DFT results

ZrTaNbN3 (space group C2/c) was studied in GGA-PBE, where its atomic volume equals 11.3 Å3/atom.
Within PET-OMat-S (machine-learned potential), ordered Sn0.625Ge0.375 (space group Cm) ([010] axis strained uniaxially by +1%) is found to have an atomic volume of 31.9 Å3/atom.
K2PbGeO4 (space group C2) was studied in WC, where its atomic volume equals 17.5 Å3/atom.
Ca2AlBiO6 (space group Fm-3m) (at a pressure of 6 GPa) was studied in r²SCAN, where its atomic volume equals 11.6 Å3/atom.
omega-phase titanium ((11-20)-plane biaxial strain: +0.8%) was studied in GGA-PBE, where its atomic volume equals 17.3 Å3/atom. Experiment gives unstrained Ti (P63/mmc) a volume of 17.66 Å³/atom (diffraction).
Within vdW-DF-cx, trigonal Se (space group P3221) (-2.4% biaxial strain in the (10-10) plane) is found to have an atomic volume of 23.9 Å3/atom. In experiments on unstrained Se (P3121), the volume is 26.10 Å³/atom (diffraction).
Within vdW-DF2, BC2N (space group P2221) (at 2 GPa) is found to have an atomic volume of 6.3 Å3/atom.
Within PET-OMat-S (machine-learned potential), NbSiCSn (space group R3m) (at a pressure of 3 GPa) is found to have an atomic volume of 16.7 Å3/atom.
Si5Ge7 (space group Cm) (at a pressure of 1 GPa) was studied in GFN1-xTB (tight binding), where its atomic volume equals 23.0 Å3/atom.
Within GGA-PBEsol, ordered CdS0.5Se0.5 (space group P-4m2) ([100] axis strained uniaxially by -2%) is found to have an atomic volume of 26.0 Å3/atom.
hexagonal WO3 (space group P6/mmm) (at 8 GPa) was studied in r²SCAN, where its atomic volume equals 14.5 Å3/atom. When WO3 (P6/mmm) at ambient pressure is measured, the volume is 14.99 Å³/atom (diffraction).
NbPtS2Se2 (space group P-6m2) was studied in r2SCAN+D3(BJ), where its atomic volume equals 20.0 Å3/atom.